Calculated properties

tetragonal BeCaSnSiP4 in I-4, #82 by GLLB-SC -> calculated minimum vertical band gap 2.265 eV
CdHg4Zn3S8 in P3m1 by HSE06 -> calculated minimum vertical band gap 1.083 eV
tetragonal Al2Se5 in I4/m, #87, (001)-plane biaxial strain: +1%, cell clamped out of plane by HISS -> calculated minimum vertical band gap 2.817 eV
orthorhombic HgCd3Se2Te2 in Amm2, #38, keeping the PbCd3Se2Te2 lattice by RS-DDH -> calculated minimum vertical band gap 0.727 eV
Li6PO5Cl in F-43m by SOGGA -> calculated minimum vertical band gap 5.436 eV
orthorhombic Ag2ZnSiS4 in Pmn21, #31, ε_biax = +1% in the (001) plane by HSE06 -> calculated minimum vertical band gap 2.559 eV [experiment: unstrained Ag2ZnSiS4 (monoclinic, Pc): band gap 3.28 eV (direct)]
triclinic CuAuCdGeS3Te in P1, #1 by optPBE-vdW (remark: doubtful: the gap is so narrow that the bands may be crossed or inverted) -> calculated minimum vertical band gap 0.101 eV
rhombohedral Ca2ScTaO6 in R-3, #148 by r2SCAN -> calculated minimum vertical band gap 4.274 eV
trigonal Pb2SrS3 in P-3m1, #164, keeping the Ba2SrS3 lattice by B1WC -> calculated minimum vertical band gap 1.956 eV
rhombohedral Cd5ZnSSe5 in R3, #146, ε_biax = -1% in the (0001) plane by HSE12s -> calculated minimum vertical band gap 1.853 eV, E_strained − E_unstrained 1.638 meV atom⁻¹, mean in-plane stress (negative in compression) -0.970 GPa
rhombohedral rubidium hydride (RbH) in R3m, #160 by HSE06 -> calculated minimum vertical band gap 3.930 eV [experiment: RbH (Fm-3m): optical gap 4.91 eV (at an unstated temperature, by optical transmission)]
trigonal Be2CdZnTe4 in P3m1, #156 by GAM -> calculated minimum vertical band gap 1.130 eV
orthorhombic Ca3SeC3 in Cmmm, #65, [010] axis strained uniaxially by +0.5% by HSE06 -> calculated minimum vertical band gap 1.088 eV, E_strained − E_unstrained 0.270 meV atom⁻¹, longitudinal stress in uniaxial tension (+) or compression (−) 0.820 GPa
tetragonal LiMg2AlTe4 in I-42m, #121, external pressure of 1.5 GPa by HSE06 -> calculated minimum vertical band gap 3.237 eV
tetragonal Ba3Sc2Cu2O5S2 in I4/mmm, #139, [001] axis strained uniaxially by -1.5% by PBEsol -> calculated minimum vertical band gap 1.587 eV [experiment: unstrained Ba3Sc2Cu2O5S2 (I4/mmm): band gap 3.27 eV (powder, diffuse reflectance)]
ClF in P21/c, at 6 GPa by r²SCAN+D3(BJ) -> calculated minimum vertical band gap 2.068 eV
rhombohedral ordered In0.25Ga0.75N in R3m, #160 by CAM-B3LYP -> calculated minimum vertical band gap 4.756 eV [experiment: In0.25Ga0.75N (alloy, wurtzite, P63mc): band gap 2.71 eV (film, spectroscopic ellipsometry)]
rhombohedral Ga5AlP2As4 in R3, #146, [1-100] axis strained uniaxially by +1.2% by PBEsol -> calculated minimum vertical band gap 0.723 eV
orthorhombic Ga5NP3As in Imm2, #44 by PBEsol -> calculated minimum vertical band gap 0.465 eV
rhombohedral NaNCO in R3m, #160, external pressure of 10 GPa by LDA -> calculated minimum vertical band gap 4.657 eV
orthorhombic potassium aurate (KAuO2) in Cmcm, #63, (001)-plane biaxial strain: +1.5%, cell clamped out of plane by HSE06 -> calculated minimum vertical band gap 3.714 eV
orthorhombic CdMg4Se4Te in Imm2, #44 by HSE06 -> calculated minimum vertical band gap 2.385 eV, directionally averaged hole effective mass (harmonic mean) 0.595 m_0
orthorhombic YScN2 in Pmmn, #59 by optB88-vdW (remark: doubtful: the gap is so narrow that the bands may be crossed or inverted) -> calculated minimum vertical band gap 0.101 eV
FrCsPb2F6 in Fm-3m, -2.4% biaxial strain in the (111) plane, other dimensions held by HSE06 -> calculated minimum vertical band gap 3.653 eV, E_strained − E_unstrained 8.119 meV atom⁻¹, mean in-plane stress (negative in compression) -2.464 GPa
tetragonal ordered Cs1.5Rb0.5S in P-4m2, #115 by r2SCAN -> calculated minimum vertical band gap 2.307 eV
rhombohedral Pb4SnSTe4 in R-3m, #166 by r2SCAN -> calculated minimum vertical band gap 0.696 eV
orthorhombic MgHfN2 in Pnma, #62 by r2SCAN -> calculated minimum vertical band gap 2.053 eV
monoclinic CoAsO4 in C2/m, #12, external pressure of 2 GPa by LDA -> calculated minimum vertical band gap 1.049 eV
orthorhombic HfGeSi2O8 in Immm, #71 by HSE06 -> calculated minimum vertical band gap 4.608 eV, directionally averaged hole effective mass (harmonic mean) 1.484 m_0
tetragonal ordered CdS0.6Se0.4 in I-4m2, #119, +2% strain along the [001] axis, no transverse cell relaxation by DD-RSH-CAM -> calculated minimum vertical band gap 2.081 eV
cubic ordered Ga0.25Al0.75N in P-43m, #215, ε_biax = +0.75% in the (001) plane by vdW-DF2 -> calculated minimum vertical band gap 3.087 eV [experiment: Ga0.25Al0.75N (alloy, wurtzite, P63mc): band gap 5.25 eV (film, 300 K, deep-UV photoluminescence)]
orthorhombic AlBP2 in Pmn21, #31, [001] axis strained uniaxially by +0.8% by PBEsol -> calculated minimum vertical band gap 0.541 eV